Computed values

Formula & Space group & Case & Functional & Remark & Calculated minimum direct energy gap [eV] & measured \\
\hline
GeSi$_{3}$O$_{8}$ & #65 & +2.25% shear, axes [010] and [001] & LDA & - & 3.951 & - \\
BaSrZr$_{2}$O$_{6}$ & #44 & pressurized to 20 GPa & r²SCAN & doubtful & 4.341 & - \\
wurtzite AlP & #186 & -1% (0001) biaxial strain & GW (G0W0 from PBE) & - & 3.489 & unstrained AlP (F-43m): smallest direct gap = 3.62 eV (experimental value from Madelung's handbook) \\
SnPtS4 & - & sheet, +2% biaxial strain in its plane & HSE06 & - & 2.616 & - \\
NaNbS$_{2}$ & #194 & +1.5% (11$\bar{2}$0) biaxial strain & PBEsol & - & 1.300 & - \\
HfO$_{2}$ & #61 & +1.6% (001) biaxial strain & HSE06@PBE & - & 5.799 & unstrained HfO2 (monoclinic, P21/c): smallest direct gap = 5.61 eV (powder, 300 K, diffuse reflectance) \\
Al$_{2}$SnWO$_{8}$ & #8 & +3.38% shear, axes [100] and [010] & HSE06@PBE & - & 3.945 & - \\
GaAlN$_{2}$ & #156 & - & LDA & - & 3.149 & - \\
Al$_{4}$PSb$_{2}$As & #25 & pressurized to 2 GPa & LDA & - & 0.587 & - \\
rhombohedral InSe & - & [11$\bar{2}$0] axis strained uniaxially by +0.8% & HSE06+D3(BJ)-ATM & - & 0.950 & unstrained InSe (rhombohedral, R3m): smallest direct gap = 1.35 eV \\
CsAuLiCl$_{3}$ & #40 & - & PBE & - & 2.546 & - \\
MnSbS$_{3}$ & #148 & -0.8% (0001) biaxial strain & r²SCAN+rVV10 & - & 0.909 & - \\